Computed values

Crystal & Symmetry & System & Theory & Calculated direct band gap [eV] & experiment \\
\hline
BNO4 & I-4 & - & GW (G₀W₀@PBE) & 9.613 & - \\
rhombohedral Bi2Se3 & R-3m & - & PBE+D3(BJ) & 0.155 & band gap = 0.28 eV (tetradymite type) \\
MgCdZn2S4 & P3m1 & uniaxially strained by -3% along [0001], zero transverse strain & GLLB-SC & 3.100 & - \\
WMoS2Te2 & P3m1 & +0.8% uniaxial strain along [1-100] & HSE06@PBE & 1.829 & - \\
SiO2 & P6322 & (11-20) biaxial strain, ε = -0.75% & HSE06@PBE & 7.314 & unstrained SiO2 (P42/mnm): optical gap = 8.75 eV (single crystal, 290 K, optical absorption threshold) \\
SrCaPI & Pmm2 & - & PBE & 1.181 & - \\
PbTi2SnO6 & P4/mmm & - & HSE06 & 2.340 & - \\
rutile GeO2 & P42/mnm & pressure: 4.5 GPa & HSE03 & 3.007 & GeO2 (rutile, P42/mnm) at ambient pressure: band gap = 4.68 eV (10 K, optical absorption) \\